We ran r²SCAN on zinc-blende InSb and found that its enthalpy of formation is -0.2 eV/atom. As measured, it has a formation enthalpy of -30.5 kJ/mol (cubic, 298 K).

We ran GGA-PBE on C14 NbFe2 and found that its enthalpy of formation is -0.2 eV/atom. Measurements on NbFe2 (P63/mmc) find a formation enthalpy of -11.1 kcal/mol, or -0.16 eV/atom (298 K).

We ran HSEsol on CdCl2 (R-3m, No. 166) and found that its enthalpy of formation is -1.3 eV/atom. Measurements on it find a formation enthalpy of -389 kJ/mol (298 K).

When Rb2Zn3(SeO3)4 (P21/c, No. 14) is calculated with MS2, the enthalpy of formation is -1.2 eV/atom.

When Ca4Al6WO16 (I-43m) is calculated with r2SCAN, corrected for spin-orbit coupling, the enthalpy of formation is -3.2 eV/atom.

When Hf2SnC MAX phase (P63/mmc) is calculated with HSE06, corrected for spin-orbit coupling, the enthalpy of formation is -0.8 eV/atom.

We ran rVV10 on BaAg2SnS4 (I222, No. 23) and found that its enthalpy of formation is -0.8 eV/atom.

When rock-salt NaF (Fm-3m) is calculated with r2SCANh, the enthalpy of formation is -3.0 eV/atom. In the lab, it shows a formation enthalpy of -576.6 kJ/mol, or -2.988 eV/atom (villiaumite).

We ran RPBE on Cs2SnI6 double perovskite and found that its enthalpy of formation is -0.9 eV/atom.

We ran RPBE on AlOCl (Pmmn) (remark: it relaxed far from the starting structure) and found that its enthalpy of formation is -2.2 eV/atom. In the lab, it shows a formation enthalpy of -794.8 kJ/mol (powder, 298 K, solution calorimetry).

We ran revPBE+D3 on corundum-type Ti2O3 and found that its enthalpy of formation is -2.8 eV/atom. When it is measured, the formation enthalpy is -1570 kJ/mol (298 K).

When B1 PbTe is calculated with rVV10, the enthalpy of formation is -0.4 eV/atom. When it is measured, the formation enthalpy is -16.7 kcal/mol, or -0.362 eV/atom (altaite).

When YAlO3 perovskite is calculated with r2SCANh, the enthalpy of formation is -3.7 eV/atom. When YAlO3 (Pnma) is measured, the formation enthalpy is -1813.4 kJ/mol (perovskite, 298 K).

We ran r2SCAN+rVV10, corrected for spin-orbit coupling on Tl2Te3 (Cc, No. 9) and found that its enthalpy of formation is -0.1 eV/atom. When Tl2Te3 (C2/c) is measured, the formation enthalpy is -90.2 kJ/mol (at 298 K, by electromotive force measurements).

We ran rVV10 on wurtzite InN (P63mc, No. 186) and found that its enthalpy of formation is 0.0 eV/atom. Measurements on it find a formation enthalpy of -4.8 kcal/mol (298 K).

We ran vdW-DF3-opt2 on LiGdF4 (I41/a) and found that its enthalpy of formation is -3.9 eV/atom.